{"formula": "In2GaAlAs4", "sg": "Pmm2", "xc": "PET-MAD-S 1.6 (machine-learned potential)", "isotropic average of the lattice thermal conductivity tensor at room temperature [W/mK]": 16.71, "mean phonon thermal conductivity κ_ph at room temperature, excluding phonon-isotope scattering [W/mK]": 16.79}
{"formula": "tetragonal HfSiO4 (hafnium silicate)", "sg": "P4/nbm", "xc": "PBEsol", "remark": "doubtful: two programs disagree under PBEsol", "isotropic average of the lattice thermal conductivity tensor at room temperature [W/mK]": 13.97, "κ_L (⊥ c, 300 K) [W/mK]": 11.95, "lattice thermal conductivity in the c direction at room temperature [W/mK]": 17.99, "mean phonon thermal conductivity κ_ph at room temperature, excluding phonon-isotope scattering [W/mK]": 14.09, "measured": "HfSiO4 (I41/amd): thermal conductivity = 11 W/(m K) (polycrystal, 295 K), thermal conductivity = 13.3 W/(m K) (polycrystal, 97.6% dense, 303 K, laser flash and hot disk)"}
{"formula": "rhombohedral ordered Sc0.5In0.5N", "sg": "R-3m", "case": "at 4 GPa", "xc": "PET-MAD-S 1.6 (machine-learned potential)", "isotropic average of the lattice thermal conductivity tensor at room temperature [W/mK]": 18.92, "κ_L (⊥ c, 300 K) [W/mK]": 20.67, "lattice thermal conductivity in the c direction at room temperature [W/mK]": 15.42, "mean phonon thermal conductivity κ_ph at room temperature, excluding phonon-isotope scattering [W/mK]": 18.94}
{"formula": "alpha-tin", "xc": "PBEsol", "isotropic average of the lattice thermal conductivity tensor at room temperature [W/mK]": 19.09, "mean phonon thermal conductivity κ_ph at room temperature, excluding phonon-isotope scattering [W/mK]": 20.05, "measured": "Sn (tetragonal, I41/amd): thermal conductivity = 0.64 W/(cm K) (298 K)"}
{"formula": "Al5PSb4", "sg": "I-4", "case": "-1.2% biaxial strain in the (001) plane", "xc": "PET-OMAD-S (machine-learned potential)", "isotropic average of the lattice thermal conductivity tensor at room temperature [W/mK]": 22.57, "κ_L (⊥ c, 300 K) [W/mK]": 22.89, "lattice thermal conductivity in the c direction at room temperature [W/mK]": 21.94, "mean phonon thermal conductivity κ_ph at room temperature, excluding phonon-isotope scattering [W/mK]": 22.84}
{"formula": "half-Heusler LuNiSb", "sg": "F-43m", "xc": "PET-OMat-S (machine-learned potential)", "isotropic average of the lattice thermal conductivity tensor at room temperature [W/mK]": 10.71, "mean phonon thermal conductivity κ_ph at room temperature, excluding phonon-isotope scattering [W/mK]": 10.90, "measured": "thermal conductivity = 5.9 W/(m K) (polycrystal, 300 K, less the electrons' part, laser flash)"}
{"formula": "rhombohedral ordered RuGe0.25Si0.75", "sg": "R3", "case": "at 4 GPa", "xc": "PET-OMat-S (machine-learned potential)", "isotropic average of the lattice thermal conductivity tensor at room temperature [W/mK]": 6.851, "κ_L (⊥ c, 300 K) [W/mK]": 6.687, "lattice thermal conductivity in the c direction at room temperature [W/mK]": 7.179, "mean phonon thermal conductivity κ_ph at room temperature, excluding phonon-isotope scattering [W/mK]": 6.972}
{"formula": "CuPt-ordered Ga2SbAs", "sg": "R3m", "case": "1 + 1 superlattice", "xc": "r²SCAN", "isotropic average of the lattice thermal conductivity tensor at room temperature [W/mK]": 23.61, "κ_L (⊥ c, 300 K) [W/mK]": 24.60, "lattice thermal conductivity in the c direction at room temperature [W/mK]": 21.63, "mean phonon thermal conductivity κ_ph at room temperature, excluding phonon-isotope scattering [W/mK]": 24.16}
{"formula": "cubic ordered Mg0.75Zn0.25O", "sg": "P-43m", "case": "at 4 GPa", "xc": "r²SCAN", "isotropic average of the lattice thermal conductivity tensor at room temperature [W/mK]": 44.22, "mean phonon thermal conductivity κ_ph at room temperature, excluding phonon-isotope scattering [W/mK]": 48.28}
{"formula": "Ga3NO3", "sg": "R-3m", "xc": "PET-OMAD-S (machine-learned potential)", "isotropic average of the lattice thermal conductivity tensor at room temperature [W/mK]": 14.32, "κ_L (⊥ c, 300 K) [W/mK]": 12.83, "lattice thermal conductivity in the c direction at room temperature [W/mK]": 17.31, "mean phonon thermal conductivity κ_ph at room temperature, excluding phonon-isotope scattering [W/mK]": 14.53}
{"formula": "rhombohedral ZnAlPS", "sg": "R3m", "xc": "r²SCAN", "remark": "doubtful", "isotropic average of the lattice thermal conductivity tensor at room temperature [W/mK]": 21.32, "lattice thermal conductivity in the c direction at room temperature [W/mK]": 19.14, "mean phonon thermal conductivity κ_ph at room temperature, excluding phonon-isotope scattering [W/mK]": 22.15}
{"formula": "MgCN2", "sg": "R-3m", "xc": "PBEsol", "isotropic average of the lattice thermal conductivity tensor at room temperature [W/mK]": 23.99, "κ_L (⊥ c, 300 K) [W/mK]": 22.65, "lattice thermal conductivity in the c direction at room temperature [W/mK]": 26.66, "mean phonon thermal conductivity κ_ph at room temperature, excluding phonon-isotope scattering [W/mK]": 24.73}
{"formula": "ZnTe (zinc telluride)", "xc": "PBEsol", "isotropic average of the lattice thermal conductivity tensor at room temperature [W/mK]": 22.68, "mean phonon thermal conductivity κ_ph at room temperature, excluding phonon-isotope scattering [W/mK]": 23.95, "measured": "thermal conductivity = 0.18 W/(cm K) (300 K, lattice part)"}
{"formula": "SC16 GaAs", "sg": "Pa-3", "xc": "PET-MAD-S 1.6 (machine-learned potential)", "isotropic average of the lattice thermal conductivity tensor at room temperature [W/mK]": 12.44, "mean phonon thermal conductivity κ_ph at room temperature, excluding phonon-isotope scattering [W/mK]": 12.53, "measured": "GaAs (F-43m): thermal conductivity = 0.46 W/(cm K) (high resistivity)"}
{"formula": "AlB2N3", "sg": "Imm2", "case": "at 6 GPa", "xc": "PET-OMAD-S (machine-learned potential)", "isotropic average of the lattice thermal conductivity tensor at room temperature [W/mK]": 150.4, "mean phonon thermal conductivity κ_ph at room temperature, excluding phonon-isotope scattering [W/mK]": 158.7}
{"formula": "tetragonal ordered Mg0.5Zn0.5O", "sg": "P4/mmm", "case": "under uniaxial strain of +3% in the [110] direction", "xc": "PET-MAD-S 1.6 (machine-learned potential)", "isotropic average of the lattice thermal conductivity tensor at room temperature [W/mK]": 12.88, "κ_L (⊥ c, 300 K) [W/mK]": 13.83, "lattice thermal conductivity in the c direction at room temperature [W/mK]": 10.97, "mean phonon thermal conductivity κ_ph at room temperature, excluding phonon-isotope scattering [W/mK]": 13.14}